First-principles data

crystal  symmetry  system  measured  functional  remark  result
BN  -  2D sheet, +2.4% biaxial strain in its plane  -  Tersoff (force field)  -  strain-induced change in total energy 33.02 meV/atom; mean in-plane stress (σ$_{xx}$ + σ$_{yy}$)/2 (negative in compression) 7.705 N/m
LiNaNb$_{2}$O$_{6}$  R32  -  -  SevenNet-0 (machine-learned potential)  -  volume 11.8 Å3/atom
InO$_{3}$Sc  R32  -  -  SevenNet-0 (machine-learned potential)  -  B$_{0}$ 159 GPa
RbSbV2O7  P2/c  -  -  PBE+U  -  highest spin moment of any atom 1.060 Bohr magnetons
Ga$_{3}$InMg$_{2}$O$_{8}$  R$\bar{3}$m  +1.6% biaxial strain in the (0001) plane  -  GGA-PBEsol  -  strain-induced change in total energy 5.272 meV/atom; average in-plane stress (σ$_{xx}$ + σ$_{yy}$)/2 (tensile > 0) 4.958 GPa
AgAu$_{3}$In  P3m1  +1% biaxial strain in the (0001) plane  -  PET-OMat-S (machine-learned potential)  -  strain-induced change in total energy 1.500 meV/atom; average in-plane stress (σ$_{xx}$ + σ$_{yy}$)/2 (tensile > 0) 1.172 GPa
Al$_{2}$GaLu$_{4}$O$_{12}$Sc  R3  -1.2% uniaxial strain along [1-100]  -  GGA-PBEsol  -  length of lattice vector a 5.276 Å; cell length c 28.12 Å; ρ$_{calc}$ 7.729 g/cm³; average distance from each atom to its closest neighbor 1.993 Å; shortest O nearest-neighbour distance 1.925 Å; d$_{max}$ from O to its first coordination shell 2.308 Å
ordered ZnS$_{0.5}$Se$_{0.5}$  R3m  -  -  GLLB-SC  -  calculated band gap 2.69 eV
ScAlSi2O7  C2  -  -  GGA-PBE  doubtful: it includes the strain energy of another functional's geometry  ΔE$_{f}$ -2.97 eV per atom
ordered Hg$_{0.75}$Zn$_{0.25}$Te  Cmmm  -  -  PET-MAD-S 1.6 (machine-learned potential)  -  ΔE$_{f}$ -0.11 eV per atom
ordered Si$_{0.5}$Ge$_{0.5}$  P3m1  +2.25% shear strain between [1-100] and [0001]  -  GGA-PBEsol  doubtful: the gap is so narrow that the bands may be inverted  direction-averaged hole mass m$_{h}$ (harmonic mean) 0.135 mₑ
akimotoite (MgSiO3)  R-3  +3% biaxial strain in the (0001) plane  unstrained MgSiO3 (R-3): volume 8.75 Å³/atom (diffraction)  BLYP  -  volume 9.7 Å3/atom
ZrTaC2  R-3m  +2% uniaxial strain along [0001]  -  GGA-PBE  -  D(E) averaged from about 0.2 eV below to about 0.2 eV above E$_{F}$ 0.282 states/eV per atom; ⟨v$_{F}$⟩ 7.394 10⁵ m/s
NbTe$_{4}$W  P$\bar{6}$m2  -  -  optB88-vdW  -  volume 28.1 Å3/atom
O$_{4}$TiV  P2$_{1}$/c  -  -  AM05  -  magnetic moment 0.17 Bohr magnetons per atom
C$_{5}$Nb$_{2}$V$_{2}$W  R$\bar{3}$m  +1% biaxial strain in the (0001) plane  -  GGA-PBE  -  calculated band gap 0.00 eV